{"formula": "hexagonal Sr2CuZn2P3", "sg": "P63/mmc", "xc": "DFT (r2SCAN)", "volume [Å3/atom]": 20.5}
{"formula": "orthorhombic NaInTe2", "sg": "Ibam", "xc": "hybrid DFT (HSE06)", "volume [Å3/atom]": 32.1, "experimental value": "NaInTe2 (I4/mcm): volume = 31.53 Å³/atom (diffraction)"}
{"formula": "rhombohedral La6WO12", "sg": "R-3", "xc": "r²SCAN+rVV10", "volume [Å3/atom]": 15.9}
{"formula": "orthorhombic CaAl4O7", "sg": "Pnma", "xc": "DFT (r2SCAN)", "volume [Å3/atom]": 14.0, "experimental value": "CaAl4O7 (C2/c): volume = 12.40 Å³/atom (diffraction)"}
{"formula": "rhombohedral NiMn2V3(AsO4)6", "sg": "R3", "xc": "r²SCAN+U", "volume [Å3/atom]": 13.2}
{"formula": "monoclinic CdSn3Ta2O9", "sg": "Cm", "xc": "DFT (r2SCAN)", "volume [Å3/atom]": 14.4}
{"formula": "triclinic Li4Ta3TeO12", "sg": "P1", "xc": "DFT (r2SCAN)", "volume [Å3/atom]": 10.6}
{"formula": "tetragonal V6MoMn", "sg": "P4/mmm", "xc": "DFT (r2SCAN)", "volume [Å3/atom]": 13.3}
{"formula": "orthorhombic RaMgF4", "sg": "Cmcm", "xc": "r²SCAN+rVV10", "volume [Å3/atom]": 14.6}
{"formula": "ZnSbAs", "sg": "R3m", "xc": "r²SCAN+rVV10", "volume [Å3/atom]": 21.6}
{"formula": "In2S5", "sg": "C2/c", "xc": "HSE06+D3", "volume [Å3/atom]": 23.0}
{"formula": "trigonal LaSiBO5", "sg": "P3121", "xc": "DFT (r2SCAN)", "volume [Å3/atom]": 11.5, "experimental value": "volume = 11.43 Å³/atom (diffraction)"}
{"formula": "monoclinic Ag2ZrF7", "sg": "C2/c", "xc": "PBE0", "volume [Å3/atom]": 14.7}
{"formula": "monoclinic CaCoSi2", "sg": "P21/m", "xc": "DFT (r2SCAN)", "volume [Å3/atom]": 16.4}
{"formula": "Sr3SiO5", "sg": "I4/mcm", "xc": "r²SCAN0", "volume [Å3/atom]": 14.0, "experimental value": "Sr3SiO5 (P4/ncc): volume = 14.45 Å³/atom (diffraction)"}
{"formula": "Na2O", "sg": "Fm-3m", "xc": "r²SCAN+U", "volume [Å3/atom]": 13.8, "experimental value": "volume = 14.25 Å³/atom (diffraction)"}
{"formula": "ScMoSi", "sg": "Pnma", "xc": "DFT (r2SCAN)", "volume [Å3/atom]": 16.9}
{"formula": "Sn2SiSe6", "sg": "C2/c", "xc": "r²SCAN+rVV10", "volume [Å3/atom]": 29.4}
{"formula": "triclinic Li4P2O7", "sg": "P-1", "xc": "hybrid DFT (HSE06)", "volume [Å3/atom]": 11.0, "experimental value": "Li4P2O7 (P21/c): volume = 10.96 Å³/atom (diffraction)"}
{"formula": "monoclinic Ag2HgGeTe3Se", "sg": "Cm", "xc": "r²SCAN+rVV10", "volume [Å3/atom]": 29.9}
{"formula": "orthorhombic In4Se3", "sg": "Pnnm", "xc": "DFT (r2SCAN)", "volume [Å3/atom]": 28.6}
{"formula": "cubic BeP2N4", "sg": "Fd-3m", "xc": "hybrid DFT (HSE06)", "volume [Å3/atom]": 7.5}
{"formula": "hexagonal SmCo3B2", "sg": "P6/mmm", "xc": "DFT (r2SCAN)", "volume [Å3/atom]": 11.0, "experimental value": "volume = 11.29 Å³/atom (diffraction)"}
{"formula": "cubic Rb2LiScF6", "sg": "Fm-3m", "xc": "DFT (r2SCAN)", "volume [Å3/atom]": 14.4}